Simulation summary

Cd2PtSn (space group Cmc21, #36), uniaxially strained by +1% along [001]
functional: r2SCAN
V/N: 21 Å^3/atom

ScAu2Ga7 (space group I4/mmm)
functional: SevenNet-0 (machine-learned potential)
V/N: 19 Å^3/atom

PtTe (space group P42/m)
functional: TASK
remark: doubtful: the gap is so narrow that the bands may be crossed or inverted
computed direct gap Eg,dir: 0.608 eV

Ti3MoSi4C8 (space group R3m, #160), under 6 GPa
functional: r2SCAN
volume strain εV: -2.811 %

HgGaCl4 (space group P-1, #2), uniaxially strained by +1.2% along [100]
functional: LDA
V/N: 24 Å^3/atom

NbCu2 (space group Fd-3m, #227)
functional: r²SCAN-L
remark: doubtful: the cell isn't fully relaxed
V/N: 14 Å^3/atom

C10H8Br2F2Sb2Pt (space group P-1, #2)
functional: PBEsol+SOC
computed bandgap energy: 0.2 eV

CsRbO2 (space group C2), C2 order with 62% unlike pairs
functional: r2SCAN
hole effective mass mh* harmonically averaged over directions: 4.942 m_0
energy relative to the ordered C2/c structure: 1.149 meV atom⁻¹

Al2SSe2 (space group Cc, #9), uniaxially strained by +1% along [001]
functional: r2SCAN
computed direct gap Eg,dir: 3.243 eV

U3Si2Ge2 (space group I4/mmm, #139)
functional: HISS
computed bandgap energy: 0.0 eV

Ti4GeN2 (space group Cmcm, #63)
functional: PBEsol
V/N: 12 Å^3/atom

Ti4AlPbC2 (space group P-6m2)
functional: r2SCAN
mass density: 6.338 g/cc
mean nearest-neighbor separation: 2.333 Å
cell parameter a: 3.140 Å
unit-cell edge length c: 13.80 Å
average Pb-site bond length (12 nearest neighbors): 3.082 Å

Ba2Ag2ZnO2S2 (space group I4/mmm, #139)
functional: SevenNet-0+D3(BJ) (machine-learned potential)
formation enthalpy: -1.5 eV atom⁻¹

YNi2Mg3 (space group P6/mmm)
functional: HSE06
electronic DOS in a window of about ±0.2 eV centered on the Fermi energy: 0.478 states/eV per atom

HfO2 (space group Pca21), -2.25% uniaxial strain along [001]
functional: PBEsol
V/N: 11 Å^3/atom
measured: unstrained HfO2 (P21/c): volume = 11.53 Å³/atom (diffraction)

SrTaBr7 (space group P21/m)
functional: r²SCAN+rVV10
remark: doubtful: it includes the strain energy of another functional's geometry
formation enthalpy: -1.6 eV atom⁻¹

SnSe (space group I4/m), +0.8% biaxial strain in the (001) plane
functional: PBEsol
computed bandgap energy: 0.7 eV
measured: unstrained SnSe (orthorhombic distorted rock salt): band gap = 0.9 eV (300 K, indirect)

AlB4Sb3As2 (space group R3m), +0.75% uniaxial strain along [11-20]
functional: PBEsol
V/N: 18 Å^3/atom

beta-silver gallium oxide
functional: HSEsol
computed direct gap Eg,dir: 1.784 eV
median energy of optical transitions: 8.684 eV
measured: band gap = 2.2 eV (powder)

A15 Ti3Ir (space group Pm-3n, #223)
functional: LDA
electronic DOS in a window of about ±0.2 eV centered on the Fermi energy: 1.357 states/eV per atom

BaSbAs2 (space group C2/m, #12), [010], [100] shear strain component = +2.25%
functional: HSE06
electronic DOS in a window of about ±0.2 eV centered on the Fermi energy: 0.021 states/eV per atom

C2H8N4O3 (space group P21/c, #14), under 1.5 GPa
functional: HSE06+D3(BJ)
computed direct gap Eg,dir: 7.016 eV

RbHgTlCl6 (space group P312), on the lattice of CsHgTlCl6
functional: PBEsol
second-order elastic constant C33: 10.87 GPa
second-order elastic constant C44: 3.26 GPa
Poisson's ratio (Hill): 0.352
longitudinal sound velocity vl (polycrystalline): 2.001 km s⁻¹
transverse elastic wave velocity in the polycrystal: 0.956 km s⁻¹
Debye temperature from elastic constants: 98.49 K

Pd4AuCuSn2 (space group Pmmm, #47)
functional: PET-OMat-S (machine-learned potential)
lowest ω_opt(Γ) (< 0 if imaginary): 44.56 cm⁻¹